DFT results

NbNiAg (P6_3/mmc, No. 194)
functional: DFT (PBEsol)
calculated band gap: 0.00 eV

Cs4IrO4 (C2/m, No. 12)
functional: DFT (PBEsol)
largest atomic spin magnetic moment: 1.256 Bohr magnetons

Rb2TlPO4 (Imm2, No. 44), on the lattice of K2TlPO4
functional: DFT (PBEsol)
static relative permittivity: 17.1

K2PtP2 (Cmcm, No. 63)
functional: r2SCAN+SOC
E_f: -0.64 eV per atom

NiBiIn4 (P4/mmm, No. 123)
functional: r2SCAN meta-GGA
remark: without LO-TO splitting
maximum zone-center phonon frequency (no LO-TO splitting): 175 1/cm

In4Al3P6Sb (Cm)
functional: optB88-vdW
remark: doubtful: it includes the strain energy of another functional's geometry
E_f: -0.37 eV per atom

NiSi (P4/nmm, No. 129)
functional: DFT-LDA
cell volume per atom: 11.1 Å³ per atom
experimental value: NiSi (Pnma): volume = 12.09 Å³/atom (diffraction)

B6NP5 (Pmm2, No. 25)
functional: r2SCAN meta-GGA
ρ_calc: 3.029 g/cc
mean NN distance: 1.836 Å
a-axis lattice constant: 3.122 Å
cell length b: 9.359 Å
length of lattice vector c: 4.385 Å
first-shell ⟨d⟩ at the B site: 1.886 Å

MoVC (Cmmm)
functional: AM05
remark: doubtful: it includes the strain energy of another functional's geometry
E_f: -0.28 eV per atom

ZrNb3C3 (R3m, No. 160)
functional: MACE-MPA-0 (machine-learned potential)
elastic constant C44: 12.63 GPa
Poisson's ratio (Hill): 0.397

Zn3HgSe4 (Cm, No. 8)
functional: PET-OMat-S+D3(BJ) (machine-learned potential)
E_f: -0.51 eV per atom

Rb2VCl3F (Immm), +2.4% uniaxial strain along [001]
functional: DFT (PBEsol)
remark: not the ground state
net spin moment: 0.43 μB/atom

Zn2SnO4 (I-42m)
functional: DFT (PBEsol)
E_f: -1.38 eV per atom

NiCo2Pd (P4mm, No. 99)
functional: DFT (PBEsol)
longitudinal wave speed c_L in a polycrystal: 5.984 km s⁻¹
aggregate shear-wave velocity V_S: 3.203 km s⁻¹
Debye temperature from elastic constants: 471.0 K

Au4Se4Br3F (P1, No. 1)
functional: PET-MAD-S 1.6 (machine-learned potential)
B_0: 14 GPa

zinc-blende GaSb
functional: PBE0
calculated band gap: 1.45 eV
experimental value: band gap = 0.72 eV (sphalerite)